First-principles data

When rhombohedral RbAgBrI (R3m) is calculated with PBE+D3(BJ), the formation energy from the elements is -1.2 eV per atom.

When trigonal Hg2AsBr (P3m1) (on the lattice of Cd2AsBr) is calculated with MACE-MPA-0 (machine-learned potential) (remark: without LO-TO splitting), the highest-frequency Γ mode without LO–TO splitting is 186 cm⁻¹.

We ran r2SCAN meta-GGA on Th2CeO6 (Immm) (-1.6% uniaxial strain along [001]) and found that its atomic volume is 14 Å³/atom.

We ran DFT (PBE) on cubic FeGa4 (Im-3m) (remark: doubtful) and found that its electronic density of states near the Fermi level (within about 0.4 eV) is 0.782 states/eV per atom and its maximum zone-centre phonon frequency ω_max of the modelled cell is 319.5 cm⁻¹.

We ran r2SCAN meta-GGA on α-alane (AlH3) and found that its lowest optical phonon frequency at Γ (imaginary shown as negative) is 332.2 cm⁻¹.

We ran SevenNet-l3i5 (machine-learned potential) on monoclinic Pt5NiGe2Si2 (Cm) (-2% biaxial strain in the (001) plane) and found that its strain energy is 7.561 meV atom⁻¹ and its average of the two in-plane principal stresses (tension taken as positive) is -4.048 GPa.

We ran DFT (PBEsol) on La2ScFeO6 (P4/mmm) (at 5 GPa) (remark: doubtful) and found that its magnetic moment is 0.2 μ_B/atom.

When cubic LiRuGa2 (Fm-3m) is calculated with PW91, the electronic density of states near the Fermi level (within about 0.2 eV) is 0.428 states/eV per atom and the mean Fermi velocity ⟨v_F⟩ is 7.021 10⁵ m/s.

We ran SevenNet-l3i5 (machine-learned potential) on SbGa2AlN4 (P-42m) and found that its formation energy from the elements is -0.3 eV per atom.

When rhombohedral Pb3ZnSSe3 (R3m) is calculated with rev-vdW-DF2, the formation energy from the elements is -0.5 eV per atom.

When wurtz-stannite AgCd2GaS4 is calculated with TPSS (remark: doubtful: it includes the strain energy of another functional's geometry), the formation energy from the elements is -0.5 eV per atom.

When monoclinic YScAl2N4 (P2/m) (-1% biaxial strain in the (001) plane) is calculated with DFT-LDA, the lowest optical phonon frequency at Γ (imaginary shown as negative) is 129.8 cm⁻¹.

We ran DFT (PBEsol) on hexagonal Zr3O (P6322) (-1.5% uniaxial strain along [11-20], other dimensions held) and found that its electronic density of states near the Fermi level (within about 0.2 eV) is 0.693 states/eV per atom, its strain energy is 2.867 meV atom⁻¹ and its tension-positive uniaxial stress is -3.301 GPa.

When trigonal silicon carbide (SiC) (P3m1) is calculated with MEAM (force field), the atomic volume is 10 Å³/atom. Experiment gives SiC (R3m) a volume of 10.33 Å³/atom (diffraction).

When monoclinic ordered Mg0.4Zn0.6O (C2/m) (+4.5% shear strain between [010] and [100]) is calculated with DFT (PBE), the strain energy is 6.482 meV atom⁻¹ and the shearing stress (τ) is 4.641 GPa.

When rhombohedral ordered In0.5Ga0.5Se (R3m) is calculated with optB88-vdW, the atomic volume is 28 Å³/atom.